1. PmTiSbO6 [P312]: PBEsol, at 300 K with vibrations finite-temperature volume V at 300 K (DFT-PBEsol, vibrations included) 13.12 Å3/atom
2. SnS [Pnma], start: HSE06: G₀W₀@HSE06 minimum direct energy gap Eg from HSE06-based G₀W₀ 1.17 eV, Eg^dir − Eg (HSE06+G0W0) 0.51 eV; vs experimental value: smallest direct gap = 1.33 eV (orthorhombic layered, single crystal, 300 K, spectroscopic ellipsometry)